Calculated properties

compound & symmetry & system & experiment & method & remark & result \\
\hline
Hf2TaS2Se4 & P3m1 & -0.8% uniaxial strain along [0001] & - & vdW-DF-C09 & - & average DOS within approximately ±0.2 eV of the Fermi level 0.308 states/eV per atom \\
C18H10Cl2Bi2 & P21/c & - & - & rev-vdW-DF2 & doubtful: it includes the strain energy of another functional's geometry & formation energy per atom 0.15 eV per atom \\
TlCuTiSe₃ & P2₁/m & - & - & PET-OMAD-S (machine-learned potential) & - & polycrystalline shear modulus in the Voigt-Reuss-Hill approximation 14.61 GPa; isotropic Young's modulus in the Voigt–Reuss–Hill (VRH) scheme 38.97 GPa; νH 0.333; longitudinal wave velocity of the polycrystalline aggregate 2.895 km/s; transverse sound velocity vt of the polycrystalline aggregate 1.447 km/s; ΘD (elastic) 172.7 K \\
Bi₂TaVO₈ & P2/c & - & - & r2SCAN & - & formation energy per atom -2.21 eV per atom \\
ScGe2 & Cmcm & - & - & PBEsol & - & average DOS within approximately ±0.2 eV of the Fermi level 0.379 states/eV per atom \\
Be4RuGe & F-43m & - & - & MACE-MPA-0 (machine-learned potential) & - & average volume per atom 9.5 Å3/atom \\
NbGe₂O₆ & P3̄1m & - & - & TASK & doubtful: a missing or small moment may come from starting with too little spin, or none & calculated band gap 0.00 eV \\
Cr3Ge & Pm-3n & +1% uniaxial strain along [111] & - & AM05 & - & average DOS within approximately ±0.2 eV of the Fermi level 0.751 states/eV per atom; strain energy 1.235 meV per atom; tension-positive uniaxial stress 3.441 GPa \\
NiV₂O₆ & Cmmm & on the lattice of NiTa2O6 & - & PBEsol & - & average DOS within approximately ±0.4 eV of the Fermi level 0.406 states/eV per atom; near-EF spin polarization -20.70 %; largest single-site spin moment (m_max) 1.419 μB \\
Li₃VTe₄ & P4̄3m & - & - & LDA & doubtful: it includes the strain energy of another functional's geometry & formation energy per atom -0.52 eV per atom \\
YbMn₂Pb₂ & I4/mmm & - & - & PBEsol & not the ground state & formation energy per atom 0.18 eV per atom \\
Pb₃Cd₂S₅ & C2/m & - & - & SevenNet-l3i5 (machine-learned potential) & - & formation energy per atom -0.52 eV per atom \\
AgCu4NiSn2 & Pmm2 & -3% uniaxial strain along [010] & - & PBEsol & - & average DOS within approximately ±0.2 eV of the Fermi level 0.335 states/eV per atom; strain energy 5.508 meV per atom; tension-positive uniaxial stress -4.374 GPa \\
Ni3Sn-type Ni₃In & - & at 8 GPa & - & r2SCAN & - & total magnetic moment per atom 0.21 Bohr magnetons per atom \\
Ca₃Ti₂O₇ & Cmc2₁ & at 10 GPa & Ca3Ti2O7 (Cmc21) at ambient pressure: band gap 3.94 eV (single crystal, 300 K, optical absorption) & HSE06 & - & calculated direct gap Eg,dir 4.158 eV \\
C4H16Cl6N2Pt & Immm & - & - & r2SCAN+D3(BJ) & - & average volume per atom 13.3 Å3/atom \\
ordered InTe₀.₅S₀.₅ & Ima2 & +2.4% biaxial strain in the (001) plane, other dimensions held & - & HSE06 & - & calculated direct gap Eg,dir 0.611 eV \\
CsGeF₃ & R3c & - & - & LAK & doubtful & electron effective mass m* 1.04 m0 \\
W₂Pt₄Ni₃ & C2/m & - & - & optB86b-vdW & - & average DOS within approximately ±0.2 eV of the Fermi level 0.476 states/eV per atom \\
CuCo₅ & Cmmm & +1.5% biaxial strain in the (100) plane & - & MACE-MPA-0 (machine-learned potential) & - & average volume per atom 11.2 Å3/atom \\
TaV2C & Cmcm & - & - & WC & doubtful: it includes the strain energy of another functional's geometry & formation energy per atom -0.44 eV per atom \\
Zn4Hg3Se3Te4 & R3m & -2% biaxial strain in the (0001) plane & - & SevenNet-0 (machine-learned potential) & - & average volume per atom 29.1 Å3/atom \\
ordered Cd₀.₂₅Hg₀.₇₅S & R3m & - & - & SevenNet-l3i5+D3(BJ) (machine-learned potential) & - & average volume per atom 25.9 Å3/atom \\
TiCo6Ge6 & P6/mmm & - & - & PET-OMat-S (machine-learned potential) & - & formation energy per atom -0.29 eV per atom \\
C₁₀H₁₂Br₂CuN₄O₂ & P1̄ & - & - & rVV10 & without LO-TO splitting & maximum zone-center phonon frequency (no LO-TO splitting) 3132 cm-1 \\
La4Y2Ge3Se3 & C2/m & - & - & PET-OMAD-S (machine-learned potential) & - & average volume per atom 27.4 Å3/atom \\
tetragonal PbTiO3 & P4mm & - & - & PBEsol & doubtful: it relaxed to a cell whose proportions differ from the given one's by over 8% & orientationally averaged effective hole mass (harmonic average) 0.477 m0 \\
Ge₃H₁₀Cl₂N₂O₄ & P1̄ & - & - & rVV10 & without LO-TO splitting & maximum zone-center phonon frequency (no LO-TO splitting) 3363 cm-1 \\
Ca₂Ag₂GaSn₃ & Cm & at 0.5 GPa & - & HSE06 & - & average volume per atom 23.9 Å3/atom \\
PuSbTe & P4/nmm & - & - & LDA & - & formation energy per atom -0.89 eV per atom \\
TiRhCu₄ & F4̄3m & - & - & r2SCAN-L & - & formation energy per atom -0.17 eV per atom \\
SbCl₅ & P2₁/c & - & - & rVV10 & - & formation energy per atom -0.82 eV per atom \\